PBEsol predicts that SiGe in P-3m1 has a V/N of 21.3 Å³ per atom. PET-MAD-S 1.6 (machine-learned potential) gives Ga4AlP4As in R3m a V/N of 20.8 Å³ per atom. rigid-ion Morse (force field) gives Zr3GeO8 in I-42m (-1% uniaxial strain along [100]) an E(ε) − E(0) of -24.44 meV/atom and a tension-positive uniaxial stress of 5.983 GPa. PET-OMAD-S (machine-learned potential) predicts that PbSi7 in #160 has a V/N of 22.0 Å³ per atom. Measurements on unstrained TiO2 (anatase, I41/amd) find an electron mass of 1 m_e (smallest effective mass, slightly oxygen-deficient). r2SCAN predicts that titanium(IV) oxide (TiO2) in #154 (+2.4% biaxial strain in the (0001) plane) has an electron effective mass of 1.19 m₀. PBEsol predicts that Ga3LuO6 in #8 has a V/N of 11.7 Å³ per atom. GFN1-xTB (tight binding) gives InGa2PAs2 in P3m1 (+3% uniaxial strain along [11-20], other dimensions held) a minimum optical phonon frequency ω_min at the Γ point (imaginary modes negative) of 34.23 cm-1. PBE+D3(BJ) gives Al4Te2SeS in P3m1 (-1% uniaxial strain along [1-100]) an electron effective mass of 0.43 m₀. In the lab, ZrSiO4 (body-centred tetragonal, I41/amd) at ambient pressure shows a band gap of 6.5 eV (approximate). HSE06@PBE predicts that zirconium(IV) silicate (ZrSiO4) in #65 (at 6 GPa) has a calculated band gap of 3.39 eV. As measured, NbP (I41md) has a C44 of 109 GPa (tetragonal non-centrosymmetric, single crystal, 77 K, ultrasound pulse-echo). PBEsol gives niobium monophosphide (NbP) in #109 (remark: doubtful: the k-mesh, or the interpolation on it, may be too coarse) a modulus of rigidity (Hill average) of 82.93 GPa, a VRH-averaged elastic modulus E of 218.7 GPa, a C44 of 57.11 GPa, a Voigt-Reuss-Hill Poisson ratio ν_VRH of 0.319, a polycrystalline P-wave velocity of 6.865 km s⁻¹ and an aggregate shear-wave velocity V_S of 3.540 km s⁻¹. PW91 gives Mg2Pd in #180 a density of states N(E) averaged over approximately E_F ± 0.4 eV of 0.350 states/eV per atom. HSE06@PBE gives Hf2KLaO6 in #121 (remark: doubtful) a calculated band gap of 6.01 eV. PBEsol gives nickel diselenide (NiSe2) in #205 a density of states N(E) averaged over approximately E_F ± 0.4 eV of 0.572 states/eV per atom. PBEsol gives Ge2HfO8Sn in #65 (remark: without LO-TO splitting) a maximum zone-center phonon frequency (no LO-TO splitting) of 796 cm-1. MS2 predicts that Al2LuO6Y in #155 (at 6 GPa) has an electron effective mass of 1.07 m₀. PBEsol predicts that NbO5Ta in #11 (-1.2% uniaxial strain along [010]) has a longest Ta–neighbour distance in the first coordination sphere of 2.207 Å and an average lateral strain of 0.376 %. r2SCAN predicts that CTiW in #156 has a V/N of 12.5 Å³ per atom. PBEsol predicts that AlAsGaSb in #25 (remark: without LO-TO splitting) has a maximum zone-center phonon frequency (no LO-TO splitting) of 342 cm-1. PBEsol predicts that CuBiTe2 in P3m1 has a unit-cell edge length a of 4.310 Å, a lattice constant c of 7.848 Å, a density ρ of 6.941 g/cm^3 and a mean NN distance of 2.675 Å. PET-OMat-S (machine-learned potential) gives O4TiW in #65 (remark: doubtful: it relaxed to a cell whose proportions differ from the given one's by over 8%) a V/N of 11.5 Å³ per atom. GLLB-SC predicts that SnSi5C6 in C2 (at 15 GPa) has a calculated band gap of 2.51 eV. PBE+D3(BJ) predicts that CdSSeZn in #156 has an electron effective mass of 0.11 m₀. LDA gives SnTe4V in #156 (spins alternating (0001) planes) a net spin moment of 0.00 μ_B/atom. PBE predicts that AlTaO4 in P-4m2 (remark: doubtful) has an electron effective mass of 0.83 m₀. PBE predicts that Ge3Si2Sn7 in #156 (-0.8% uniaxial strain along [1-100]) has a unit-cell edge length a of 4.392 Å, a lattice constant c of 21.72 Å, a density ρ of 5.026 g/cm^3, a mean NN distance of 2.631 Å, a shortest Ge nearest-neighbour distance of 2.500 Å and a longest Ge–neighbour distance in the first coordination sphere of 2.700 Å. Experiment gives Li3Sb (Fm-3m) a smallest direct gap of 3.1 eV (film, optical). WC gives hexagonal Li3Sb in P63/mmc a calculated minimum direct energy gap of 1.755 eV. MACE-MPA-0 (machine-learned potential) predicts that BiO6Ru2Ti in #146 (+3% biaxial strain in the (11-20) plane) has an E(ε) − E(0) of 7.579 meV/atom and a mean in-plane stress σ_∥ (positive = tensile) of 4.035 GPa. PBE gives Y2HgP2Br2 in R3m a heat of formation of -1.13 eV/atom. HSE06@PBE predicts that K2AgBi in Cmcm (+0.75% uniaxial strain along [100]) has a calculated band gap of 1.16 eV. PET-OMat-S (machine-learned potential) gives Al2TaTi in #139 a bulk modulus K of 137 GPa. SevenNet-0 (machine-learned potential) predicts that rock-salt indium mononitride (+0.75% biaxial strain in the (001) plane) has a minimum optical phonon frequency ω_min at the Γ point (imaginary modes negative) of 229.8 cm-1. SevenNet-l3i5 (machine-learned potential) predicts that Hg7S6Se in #160 has a modulus of rigidity (Hill average) of 13.33 GPa, a VRH-averaged elastic modulus E of 36.61 GPa, a C11 of 69.43 GPa, a C12 of 38.99 GPa, a C13 of 35.56 GPa and a C33 of 73.42 GPa.